| compound | symmetry | case | theory | remark | result | expt. |
|---|---|---|---|---|---|---|
| rocksalt NaCl | Fm-3m, No. 225 | - | r2SCAN meta-GGA | - | mean electron effective mass 0.40 m_e | - |
| hcp Cu | - | biaxially strained by +1.5% in the (10-10) plane | DFT (PBEsol) | - | volume 11.5 Å³/atom | unstrained Cu (Fm-3m): volume = 11.49 Å³/atom (180 K, diffraction) |
| InSbTe3 | - | 2D form, uniaxially strained by -2% along a shortest lattice vector | DFT (PBE) | doubtful: the cells may differ in a second way, such as a distortion that only some of them made, so their differences needn't come from the stated change | energy relative to the unstrained cell -1.448 meV/atom; uniaxial stress, positive in tension -0.365 N/m | - |
| Mo2CoNiSi8 | P2/m | - | DFT (PBEsol) | - | theoretical band gap 0.00 eV | - |
| ScGe2SbTe5 | P3m1, No. 156 | - | HSE06 hybrid DFT | - | theoretical band gap 0.65 eV | - |
| Li3Zn | Fm-3m, No. 225 | - | DFT (PBEsol) | - | density of states within about 0.2 eV of the Fermi level 0.454 states/eV per atom; mean Fermi velocity 7.434 10⁵ m/s; shear modulus (Hill average) 9.38 GPa; Young's modulus (Hill average) 25.04 GPa; elastic constant C11 28.07 GPa; elastic constant C12 23.77 GPa | - |
| VNbO4 | P-4m2 | - | PET-OMat-S (machine-learned potential) | - | lowest optical phonon at the zone centre (negative if imaginary) -67.79 cm⁻¹ | - |
| W2TeO9 | Cmmm, No. 65 | uniaxial [001] strain of -2.4% | PET-OMat-S (machine-learned potential) | - | volume 15.0 Å³/atom | - |
| YAgSn | P-62m | - | DFT (PBEsol) | - | density of states within about 0.2 eV of the Fermi level 0.160 states/eV per atom; shear modulus (Hill average) 45.45 GPa; Young's modulus (Hill average) 115.5 GPa; elastic constant C11 133.1 GPa; elastic constant C12 49.42 GPa; elastic constant C13 64.89 GPa | - |
| BrF3 | Cmc21, No. 36 | biaxially strained by +0.5% in the (001) plane | HSE06@PBE | - | theoretical smallest direct gap 4.030 eV | - |
| ordered Ga0.5In0.5As0.25Sb0.75 | Pm, No. 6 | -3% biaxial (100) strain at constant perpendicular cell length | r2SCAN meta-GGA | - | mean distance to the nearest neighbour 2.561 Å; shortest distance from In to its first shell of neighbours 2.604 Å; longest distance from In to its first shell of neighbours 2.784 Å | - |
| half-Heusler MnPtSn | F-43m | at 3 GPa | DFT (PBEsol) | - | net magnetic moment 1.14 μB/atom | MnPtSn (C1b, F-43m) at ambient pressure: saturation moment per atom = 1.17 μB |
| TiV2NbO8 | Pm, No. 6 | uniaxial [001] strain of +3% | DFT (PBEsol) | - | theoretical band gap 0.00 eV | - |
| TiSnS2Se2 | P3m1 | - | PBE+D3(BJ) | - | volume 22.0 Å³/atom | - |
| Mg5Zn2O7 | I4/mmm, No. 139 | - | revPBE+D3(BJ) | - | theoretical smallest direct gap 3.399 eV | - |
| Y2O3 | P-3m1, No. 164 | lattice parameters set to La2O3 values | PBE+D3(BJ)-ATM | - | lowest optical phonon at the zone centre (negative if imaginary) -78.49 cm⁻¹; mean electronic relative permittivity 4.452; long-wavelength refractive index (mean over directions) 2.110; birefringence (extraordinary less ordinary index) -0.013 | unstrained Y2O3 (Ia-3): electronic permittivity = 3.7 (from n squared); unstrained Y2O3 (bixbyite, Ia-3): refractive index = 1.8892 (at 1000 nm) |
| Cs2LiSbBr6 | Amm2 | - | DFT (PBEsol) | doubtful: it includes the strain energy of another functional's geometry | formation energy -1.62 eV/atom | - |
| In4CN3 | Pm-3m, No. 221 | lattice parameters set to Hf4CN3 values | MACE-MPA-0 (machine-learned potential) | - | shear modulus (Hill average) 137.2 GPa; Young's modulus (Hill average) 359.8 GPa; elastic constant C11 540.7 GPa; elastic constant C12 207.0 GPa; elastic constant C44 120.3 GPa; Poisson's ratio (Hill average) 0.312 | - |
| ordered ScTa0.5Nb0.5O4 | I-4, No. 82 | biaxially strained by -3% in the (001) plane | DFT (PBEsol) | - | energy relative to the unstrained cell 29.52 meV/atom; mean in-plane stress, positive in tension -15.45 GPa | - |
| cubic KNbO3 | - | external pressure of 6 GPa | DFT-LDA | - | volume 12.1 Å³/atom | KNbO3 (P4mm) at ambient pressure: volume = 12.98 Å³/atom (diffraction) |
| NaNbO3 | R3m, No. 160 | - | DFT (PBE) | without LO-TO splitting | highest zone-center phonon frequency 617 cm-1 | - |
| B2 CoTi | Pm-3m | - | MACE-MPA-0 (machine-learned potential) | - | volume 13.3 Å³/atom | - |
| 2H-CuGaO2 | - | - | DFT-LDA | doubtful: it includes the strain energy of another functional's geometry | energy relative to the Cmmm (form 1) structure -266.0 meV/atom | - |
| GeBiSb3S7 | P3m1 | - | rVV10 | - | hole mass (harmonic mean over directions) 0.390 m_e | - |